{"formula": "Ca₂AlBiO₆", "sg": "I4/m, tetragonal", "xc": "OFR2", "atomic volume [Å³/atom]": 11.8}
{"formula": "Sr₂IrPt₃Tl₄", "sg": "P4̄m2, tetragonal", "xc": "DFT-HSE06", "atomic volume [Å³/atom]": 24.0}
{"formula": "Ni₃In", "sg": "P6₃/mmc, hexagonal", "case": "FM", "xc": "OFR2", "atomic volume [Å³/atom]": 12.5}
{"formula": "beta-CuCNS", "sg": "R3m", "case": "-1% biaxial strain in the (10-10) plane", "experimental value": "unstrained CuCNS (Pbca): volume = 16.53 Å³/atom (diffraction)", "xc": "PET-OMat-S (machine-learned potential)", "atomic volume [Å³/atom]": 17.4}